Simulation summary

| Formula | Symmetry | Case | lab value | Functional | Volume [Å³ per atom] |
|---|---|---|---|---|---|
| Li2Au2SnPbO4 | C2 | - | - | HSE06 | 16 |
| Ba4CuAuO4Cl2 | C2/m | - | - | HISS | 25 |
| SrRh2SiAs | #107 | - | - | r²SCAN | 18 |
| GaCl | #63 | - | - | optB88-vdW | 26 |
| GaAl2N3 | #139 | at 5 GPa | - | PET-MAD-S 1.6 (machine-learned potential) | 8 |
| Ba3SrPt2I2 | #6 | - | - | PBEsol | 34 |
| Co2NiPt3Cu6 | #12 | - | - | HSE06 | 13 |
| AlBP2 | #156 | - | - | HSE06 | 16 |
| Rb2SiP2 | Ibam | - | - | r²SCAN | 30 |
| ScAsO4 | #88 | - | - | optB88-vdW | 11 |
| ZnAsS3 | #12 | +0.5% biaxial strain in the (001) plane | - | rVV10 | 22 |
| L12 Pt3Ag | - | -1.6% uniaxial strain along [001] | unstrained Pt3Ag (Pm-3m): volume = 14.83 Å³/atom (diffraction) | LAK | 17 |
| BaLaCu2Sn2 | P-3m1 | - | - | r²SCAN | 27 |
| Sr2OsH6 | #225 | - | - | PBEsol | 12 |
| ordered TiSi0.5Ge0.5 | #65 | - | - | PBEsol | 15 |
| CdZn2S3 | #9 | at 4 GPa | - | Stillinger-Weber (force field) | 20 |